{"compound": "monoclinic Lu₂Si₂O₇", "space_group": "C2/m", "system": "under an applied pressure of 12 GPa", "method": "DFT-HSE06", "calculated energy band gap [eV]": 6.71, "experiment": "Lu2Si2O7 (C2/m) at ambient pressure: optical gap = 7.15 eV (10 K, exciton peak in synchrotron VUV luminescence excitation)"}